Calculated properties

orthorhombic SeTeZr [I212121] (under uniaxial strain of +0.5% in the [010] direction) was studied in HSE06, where its theoretical band gap equals 1.75 eV.
Within r2SCAN, triclinic Al2As6BGaIn2 [P1] (P1 ordered phase, 60% dissimilar pairs) is found to have a theoretical band gap of 0.37 eV.
cubic GeO3Si [Pm-3m] (in the GeTiO3 lattice) was studied in mBJ, where its theoretical band gap equals 2.05 eV.
orthorhombic PtTaTe5 [Cmcm] was studied in rev-vdW-DF2, where its theoretical band gap equals 0.00 eV.
Within HSE06, tetragonal CGeSn [I41md] is found to have a theoretical band gap of 0.00 eV.
Within HSE06, cubic IrRh7 [Fm-3m] is found to have a theoretical band gap of 0.00 eV.
Within HSE06, trigonal Sb4SiTe7 [P-3m1] ((0001)-plane biaxial strain: +2.4%) is found to have a theoretical band gap of 0.40 eV.
monoclinic Se3Te3WZr2 [Cm] (pressure: 4 GPa) was studied in HSE06, where its theoretical band gap equals 0.00 eV.
Within HSE06, Zn2SSe [Cm] (Cm order with 61% unlike pairs) is found to have a theoretical band gap of 2.78 eV.
Within HSE06+D3(BJ), monoclinic Br6NO2P [C2/m] is found to have a theoretical band gap of 1.16 eV.
Within HSE06, trigonal CaPb2S3 [P-3m1] (in the CaSn2S3 lattice) is found to have a theoretical band gap of 1.57 eV.
rhombohedral C3Ga6N2 [R-3m] was studied in r2SCAN, where its theoretical band gap equals 0.00 eV.
cubic AlPt3 ((111)-plane biaxial strain: -2%) was studied in HSEsol, where its theoretical band gap equals 0.00 eV.
Within HSE06, orthorhombic Au5Hf [Cmmm] is found to have a theoretical band gap of 0.00 eV.
Within PBEsol, orthorhombic Al4As4Ga3N3 [Imm2] (+4.5% shear deformation between [010] and [001]) is found to have a theoretical band gap of 0.00 eV.
Within PBEsol+DMFT, monoclinic FeGa6Zn6 [C2/m] is found to have a theoretical band gap of 0.00 eV.
Within WC, trigonal Cd2Se2TeZn [P3m1] is found to have a theoretical band gap of 0.56 eV.
rhombohedral ordered Cd0.25Zn0.75S0.75Se0.25 [R3m] was studied in WC, where its theoretical band gap equals 0.00 eV.
Within r2SCAN, cubic ordered KCd0.5Zn0.5F3 [Fm-3m] (in the Rb2CdZnF6 lattice) is found to have a theoretical band gap of 3.95 eV.
Within r2SCAN, Mn5PtPdNi3 [Amm2] is found to have a theoretical band gap of 0.00 eV.
Within HSE06, Ba2FeMoO6 [P4/mmm] (remark: doubtful) is found to have a theoretical band gap of 0.00 eV.
Within HSE06, hexagonal Ir2Mo3Ni [P-6m2] is found to have a theoretical band gap of 0.00 eV.
Within r2SCAN, monoclinic lanthanum carbide [C2/m] is found to have a theoretical band gap of 0.00 eV. In the lab, LaC2 (phase not stated) shows a band gap of 0 eV (a metal, no gap).
vacancy-ordered double perovskite rubidium hexachlorostannate(IV) was studied in GW (G0W0 from PBE), where its theoretical band gap equals 5.01 eV. In experiments on it, the optical gap is 4.42 eV (powder, diffuse reflectance).
monoclinic SSe5VZr2 [Cm] was studied in PBEsol+DMFT, where its theoretical band gap equals 0.00 eV.
Sr2Pt6Si [C2/m] (+1.5% uniaxial strain along [100]) was studied in PBEsol, where its theoretical band gap equals 0.00 eV.
Within MS1, Nb2MnFeIr2Al2 [P-4m2] (-0.75% biaxial strain in the (001) plane) is found to have a theoretical band gap of 0.00 eV.
Within EV93, triclinic C4Cl4S3 [P-1] (pressure: 1 GPa) is found to have a theoretical band gap of 2.04 eV.
tetragonal lead metastannate [I4/mcm] ((001)-plane biaxial strain: -0.75%) was studied in LAK, where its theoretical band gap equals 2.76 eV. In experiments on unstrained PbSnO3 (Fd-3m), the band gap is 2.8 eV (powder, UV-vis diffuse reflectance).
Within revPBE0, monoclinic Cu2HgS2Te2Zr [C2] is found to have a theoretical band gap of 1.66 eV.
Within optPBE-vdW, MnCo4In5 [P4/mmm] is found to have a theoretical band gap of 0.00 eV.
Within HISS, rhombohedral MgO3V [R-3] (spins antiparallel between neighbouring (10-10) planes) is found to have a theoretical band gap of 4.37 eV.